First-principles data

Compound; Space group; System; experiment; Method; Remark; Highest Γ-point phonon frequency [1/cm]
ordered TiI0.5Cl0.5Br2; Pm; in the Zr2IClBr4 lattice; -; rVV10; without LO-TO splitting; 331
Na2WO2F4; C2/m; -; -; DFT-PBEsol; without LO-TO splitting; 881
RuHf2N3; Immm; -; -; DFT-r2SCAN; without LO-TO splitting; 608
ordered Sn0.1Ge0.3Si0.6; Imm2; biaxially strained by +3% in the (100) plane, cell otherwise fixed; -; DFT-r2SCAN; without LO-TO splitting; 456
SnGa2Sr3Si; Imm2; -; -; PET-OMAD-S (machine-learned potential); without LO-TO splitting; 277
post-perovskite MgGeO3; Cmcm; -0.5% biaxial strain in the (100) plane; unstrained MgGeO3 (R-3): highest zone-centre phonon = 719 cm⁻¹ (powder, 293 K, Raman spectroscopy); DFT-PBEsol; without LO-TO splitting; 738
AgCu3LuMg; R3m; -; -; DFT-r2SCAN; without LO-TO splitting; 270
Fe5W; P-62m; -; -; SevenNet-0 (machine-learned potential); without LO-TO splitting; 254
ordered SrCd2Al0.5In0.5Si; C2; in the Sr2Zn4AlInSi2 lattice; -; DFT-PBEsol; without LO-TO splitting; 419
InHg2CuSe4; I-42m; in the CuHg2GaSe4 lattice; -; PET-OMat-S (machine-learned potential); without LO-TO splitting; 205
Pt8Re; I4/mmm; -; -; DFT-PBEsol; without LO-TO splitting; 178
Ag3Pt; Pm-3m; under 4 GPa pressure; -; vdW-DF2; without LO-TO splitting; 168
Mn; R-3m; under 10 GPa pressure; -; MEAM (force field); without LO-TO splitting; 243
AlGa2AsSb2; P3m1; +0.75% strain applied along the [0001] axis; -; DFT-PBEsol; without LO-TO splitting; 323
Ca2Co2BSi; Immm; -3% biaxial strain in the (100) plane, other dimensions held; -; DFT-HSE06; without LO-TO splitting; 911
ordered MgSe0.2Te0.8; I-4m2; -; -; MACE-MPA-0 (machine-learned potential); without LO-TO splitting; 268
In2YCsBr6; R3; in the CsLaIn2Br6 lattice; -; DFT-r2SCAN; without LO-TO splitting; 174
Ba2CoAgC; P4/mmm; at 1.5 GPa; -; DFT-r2SCAN; without LO-TO splitting; 682
CuAgAuPd; P4mm; -; -; DFT-HSE06; without LO-TO splitting; 206
Tl2GaZr; I4/mmm; -; -; optB88-vdW; without LO-TO splitting; 142
1T-TaTe2; P-3m1; -; -; r2SCAN+D3(BJ); without LO-TO splitting; 220
CaNi3B; P4mm; on the lattice of CaPt3B; -; HSEsol; "doubtful: a control may not isolate what it is meant to, or may not be quite as described; without LO-TO splitting"; 435
ordered GaAs0.8Sb0.2; R3m; under 1.5 GPa pressure; -; DFT-r2SCAN; without LO-TO splitting; 280
V2Sr3O8; R-3m; biaxially strained by +1.5% in the (10-10) plane; -; DFT-r2SCAN; without LO-TO splitting; 886